## Tl2Ti4O9 (C2/m)
DFT-r2SCAN results
V/N: 14.0 Å^3/atom
measured: volume 13.78 Å³/atom (diffraction)

## Zr4CoN2 (Cmcm)
DFT-r2SCAN results
V/N: 15.0 Å^3/atom

## NaAg2Te2 (P-3m1, No. 164)
optB86b-vdW results
V/N: 26.9 Å^3/atom

## Ge(TeO3)2 (P21/c, No. 14)
DFT-r2SCAN results
V/N: 15.3 Å^3/atom
measured: volume 14.81 Å³/atom (293 K, diffraction)

## Bi6IrO12 (R-3, No. 148)
DFT-r2SCAN results
V/N: 15.2 Å^3/atom

## Sc3NS3 (Pnma, No. 62)
DFT-HSE06 results
V/N: 17.6 Å^3/atom

## Sc4ZnGa3 (Amm2)
DFT-r2SCAN results
V/N: 19.4 Å^3/atom

## Tb2Al3Ge4 (Cmce)
DFT-r2SCAN results
V/N: 19.2 Å^3/atom

## AgBe2GaSe4 (I-42m, No. 121)
DFT-r2SCAN results
V/N: 20.8 Å^3/atom

## Cd3Te2Se (Cc, No. 9)
DFT-r2SCAN results
V/N: 33.0 Å^3/atom

## Rb2Hg3Sn2S8 (P21/c, No. 14)
r2SCAN+rVV10 results
V/N: 29.3 Å^3/atom

## TaMoTe4 (Pmn21, No. 31)
DFT-r2SCAN results
V/N: 26.9 Å^3/atom